Simulation summary

ordered Ge0.25Si0.75 [#12], 2 GPa; r²SCAN (remark: without LO-TO splitting); highest-frequency Γ mode without LO–TO splitting 520 cm-1; vs experimental value: Ge0.25Si0.75 (diamond-type random alloy, Fd-3m): highest zone-centre phonon = 502 cm⁻¹ (film, 300 K, Raman scattering)
CdIn4As4O [R3m]; MACE-MPA-0 (machine-learned potential); softest optical mode frequency at q = 0 (negative if unstable) -45.94 cm-1
TiPdNi2Si4 [#6]; PET-OMat-S (machine-learned potential); G_VRH 48.21 GPa; VRH Young's modulus 129.5 GPa
BP [#216], in the BAs lattice; rev-vdW-DF2; computed band gap Eg 1.49 eV; vs experimental value: unstrained BP (F-43m): band gap = 2.0 eV (300 K)
In3PAs2 [#156]; PBEsol; average volume per atom 27.3 Å³ per atom
B4 ZnO, under uniaxial strain of +1% in the [11-20] direction; Tersoff (force field); average volume per atom 11.8 Å³ per atom; vs experimental value: unstrained ZnO (P63mc): volume = 11.90 Å³/atom (293 K, diffraction)
Ba2Hf2P3Cl3 [#187], -3% isotropic strain within the (0001) plane; PET-OMAD-S (machine-learned potential); average volume per atom 22.6 Å³ per atom
ScCuTe2 [#156]; SevenNet-l3i5 (machine-learned potential); G_VRH 17.05 GPa; VRH Young's modulus 46.54 GPa; C11 85.34 GPa; C12 48.25 GPa; C13 42.70 GPa; C33 78.98 GPa
AlN [#216]; MEAM (force field); energy difference ΔE with respect to the wurtzite phase 29.97 meV/atom
Ni2GaAl2 [#156]; PBEsol; formation energy -0.58 eV atom⁻¹
Sc2GaN3 [#164], -1% isotropic strain within the (0001) plane; GW (G0W0 from PBE); computed band gap Eg 1.77 eV
ordered Sn0.25Ge0.25Si0.5O2 [#44], +2% isotropic strain within the (010) plane; r²SCAN; effective mass of electrons 0.30 m_0
Sn4S5Te3 [Cm], +1.5% biaxial strain in the (100) plane; PBE+D3(BJ); longest S–neighbour distance in the first coordination sphere 2.697 angstrom; εzz (z normal to the (100) plane) -1.537 %
PtP2 [C2/c], on the lattice of NiP2; MACE-MPA-0 (machine-learned potential) (remark: without LO-TO splitting); highest-frequency Γ mode without LO–TO splitting 584 cm-1
Au3AgSn4 [#146], +0.5% isotropic strain within the (0001) plane; PBE; near-Fermi-level density of states (DOS, window half-width ≈ 0.2 eV) 0.459 states/eV per atom; strain-induced change in total energy 0.215 meV/atom; average in-plane stress (tensile positive) 0.339 GPa
BaAl2HfO6 [#44]; PBEsol (remark: doubtful: it includes the strain energy of another functional's geometry); formation energy -2.99 eV atom⁻¹
MgWO4 [Cmcm]; SevenNet-0 (machine-learned potential); bulk modulus 48 GPa; vs experimental value: MgWO4 (wolframite, P2/c): bulk modulus = 160 GPa (powder, high-pressure x-ray diffraction)
NbNi4 [#87]; MACE-MPA-0 (machine-learned potential); C44 117.7 GPa; isotropic Poisson ratio (VRH) 0.322; polycrystalline P-wave velocity 5.994 km s⁻¹; polycrystalline shear wave velocity 3.074 km s⁻¹; Debye temperature from elastic constants 445.2 K
Y2Sc2InN5 [R3m]; PET-OMAD-S (machine-learned potential); formation energy -1.52 eV atom⁻¹
InFe2GaO6 [P-3m1], -1.5% biaxial strain in the (10-10) plane; PBE; average volume per atom 11.0 Å³ per atom
TiNbO4 [#65]; PBE; near-Fermi-level density of states (DOS, window half-width ≈ 0.2 eV) 0.572 states/eV per atom
SnSi5C6 [#156], under uniaxial strain of +2.4% in the [0001] direction; PBE; computed band gap Eg 0.69 eV
LaFe3Ni2Ga [P63/mmc]; PBE; lattice constant a 4.902 angstrom; cell length c 19.95 angstrom
MnCrAl2 [#225], in the MnCrGa2 lattice; LDA (remark: without LO-TO splitting); highest-frequency Γ mode without LO–TO splitting 356 cm-1
ordered W0.5Mo0.5S2 [#12], 1.5 GPa; r2SCAN+rVV10 (remark: doubtful); effective mass of electrons 0.53 m_0
YInN2 [#123]; LDA; softest optical mode frequency at q = 0 (negative if unstable) 113.7 cm-1
CaIn2C2 [#10]; r²SCAN; average volume per atom 18.2 Å³ per atom
RuNiAl2 [P4/mmm]; PBEsol; bulk modulus 192 GPa
CaV2As2O10 [#43]; PBE+U; maximum site-projected spin moment 1.090 μ_B
Hf3Ti5Si8 [Pm]; PET-MAD-S 1.6 (machine-learned potential) (remark: without LO-TO splitting); highest-frequency Γ mode without LO–TO splitting 439 cm-1
ordered In0.25Sc0.25Al0.5N [#156], in the InGaAl2N4 lattice; r²SCAN; hole effective mass (harmonic mean over directions) 0.788 m_0
Zr2TaC3 [#164]; PBE; average volume per atom 12.4 Å³ per atom